First-principles data

TiRuSi in Pnma, No. 62, (001) surface plane, slab thickness = 14.5 Å / r2SCAN meta-GGA / E<sub>vac</sub> − E<sub>F</sub>: 3.55 eV
PtPd<sub>3</sub>Ge<sub>2</sub>Si<sub>2</sub> in Pm, No. 6 / SCAN (remark: doubtful: it includes the strain energy of another functional's geometry) / ΔH<sub>f</sub>: -0.59 eV per atom
WMoS2Se2 in Cm, sheet, 1 layer / optB88-vdW / directional harmonic mean hole mass ⟨1/m<sub>h</sub>*⟩⁻¹: 0.542 m_e
Ga<sub>3</sub>AlP<sub>2</sub>As<sub>2</sub> in Cm, No. 8 / HSE06@PBE / calculated direct band gap: 2.085 eV
ordered GeAs<sub>0.5</sub>P<sub>0.5</sub>, freestanding sheet / r2SCAN meta-GGA / E<sub>vac</sub> − E<sub>VBM</sub>: 5.66 eV
rock-salt hafnium(III) nitride in Fm-3m, No. 225 / r2SCAN meta-GGA / VRH Poisson's ratio: 0.258 / longitudinal wave speed c<sub>L</sub> in a polycrystal: 6.097 km/s / v<sub>t</sub> (polycrystal): 3.484 km/s / Debye temperature from elastic wave velocities: 510.9 K [experimental value: Poisson's ratio 0.25 (cubic), Debye temperature 421 K (B1, calorimetric, computed per mole of metal atoms, not per mole of all atoms, low-temperature specific heat)]
ordered WSe<sub>1.25</sub>Te<sub>0.75</sub> in P3m1, No. 156 / PET-MAD-S 1.6+D3(BJ) (machine-learned potential) / ΔH<sub>f</sub>: -0.39 eV per atom
chalcopyrite magnesium silicon arsenide, (110) surface plane, slab thickness = 4.2 Å / PET-OMAD-S (machine-learned potential) / E<sub>surf</sub>: 0.61 J/m^2
ordered In<sub>0.5</sub>Ga<sub>1.5</sub>O<sub>3</sub> in R3, No. 146 / DFT (PBE) / cell length a: 5.189 Å / unit-cell parameter c: 13.88 Å
RuIrO<sub>4</sub> in P-42<sub>1</sub>m, No. 113, (100) surface plane, slab thickness = 4.5 Å / DFT (PBEsol) / E<sub>vac</sub> − E<sub>F</sub>: 5.84 eV
rock-salt zirconium(III) nitride, (001) surface plane, slab thickness = 18.2 Å / DFT-LDA (remark: doubtful: it includes the strain energy of another functional's geometry) / E<sub>surf</sub>: 1.81 J/m^2
ZnGeBr<sub>6</sub> in R3, No. 146, freestanding sheet, 1 layer thick / PBEsol+D3 / E<sub>vac</sub> − E<sub>VBM</sub>: 6.79 eV
TiSSe in P-3m1, No. 164, neutral missing Ti atom (next to 6 S), simulation box of 24 atoms / GFN1-xTB (tight binding) (remark: doubtful: it relaxed to a cell whose proportions differ from the given one's by over 8%) / electronic DOS in a window of about ±0.4 eV centered on the Fermi energy: 0.993 states/eV per atom
Mg<sub>3</sub>H<sub>4</sub>O<sub>5</sub> in P-3m1, No. 164, neutral missing H atom (site 1 of 2), 48-atom simulation cell, with respect to the elemental phases / PBE+D3(BJ) / defect formation enthalpy ΔH<sub>f</sub>: 2.78 eV
ZnP2 in P41212, (001) surface, 18.4 Å film / PW91 (remark: doubtful: it includes the strain energy of another functional's geometry) / E<sub>surf</sub>: 0.51 J/m^2
AlNbO4 in Pbcn, (010) surface, 5.6 Å film / DFT (PBEsol) / E<sub>vac</sub> − E<sub>VBM</sub>: 7.45 eV
Ga<sub>2</sub>AlPSb<sub>2</sub> in P3m1, No. 156, neutral missing Al atom, simulation box of 24 atoms / r2SCAN meta-GGA / electronic DOS in a window of about ±0.4 eV centered on the Fermi energy: 0.289 states/eV per atom
TiTaCN in R3m, No. 160, Bi-for-Ti substitution, 1 out of 13 / r2SCAN meta-GGA / substitutional energy: 8.94 eV
Ti<sub>2</sub>Te<sub>2</sub>P, B-for-P substitution in a sheet, with 25% boron / r2SCAN+rVV10 / electronic DOS in a window of about ±0.4 eV centered on the Fermi energy: 0.444 states/eV per atom
EuFe2As2 in I4/mmm, (101) surface, 11.0 Å film / DFT (PBEsol) / E<sub>vac</sub> − E<sub>F</sub>: 4.55 eV
Cd<sub>2</sub>PCl in P3m1, No. 156, (11-20) surface plane, slab thickness = 4.3 Å / DFT (PBEsol) / calculated direct band gap: 2.318 eV
In<sub>2</sub>Ga<sub>3</sub>AlSb<sub>5</sub>As in Cm, No. 8 / r2SCAN meta-GGA / mixing energy relative to In<sub>2</sub>Ga<sub>3</sub>AlAs<sub>6</sub> and In<sub>2</sub>Ga<sub>3</sub>AlSb<sub>6</sub> in the Cm structure: 20.41 meV per atom
ordered Ga<sub>0.5</sub>Al<sub>0.5</sub>P in Cm, No. 8 / DFT (PBE) / cell length a: 14.44 Å / lattice constant b: 3.885 Å / unit-cell parameter c: 6.724 Å
Sc3In2N5 in I4/mmm, (110) surface, 9.2 Å film / PET-MAD-S 1.6 (machine-learned potential) / E<sub>surf</sub>: 1.17 J/m^2
TiAl2 in Cmmm, (010) surface, 6.1 Å film / revPBE (remark: doubtful: it includes the strain energy of another functional's geometry) / E<sub>surf</sub>: 1.58 J/m^2
Pd (palladium) in Cmcm, No. 63 / DFT (PBEsol) / V/N: 14.6 Å^3/atom [experimental value: Pd (Fm-3m): volume 14.71 Å³/atom (diffraction)]
Hf8Zr4Al3Ga in Fmm2 / PET-OMat-S (machine-learned potential) / V/N: 21.0 Å^3/atom
ordered SnS<sub>1.5</sub>Se<sub>0.5</sub> in Cm, No. 8, freestanding sheet, 1 layer thick / rev-vdW-DF2 (remark: doubtful) / conduction-band effective mass: 0.36 m_e
CrB-type VB in Cmcm, (001) surface, 4.5 Å film / r2SCAN meta-GGA / E<sub>vac</sub> − E<sub>F</sub>: 4.17 eV
InAlO<sub>3</sub> in P6<sub>3</sub>/mmc, No. 194 / SevenNet-0 (machine-learned potential) / ΔH<sub>f</sub>: -2.31 eV per atom
Sr3Si2Sb4 in C2/c / r2SCAN meta-GGA / cell length a: 9.769 Å / lattice constant b: 18.17 Å / unit-cell parameter c: 7.961 Å
Al<sub>3</sub>B<sub>5</sub>N<sub>8</sub> in Cm, No. 8, O-for-N substitution (site 4 of 6), 1 out of 16 / MACE-MPA-0+D3(BJ) (machine-learned potential) / substitutional energy: -1.92 eV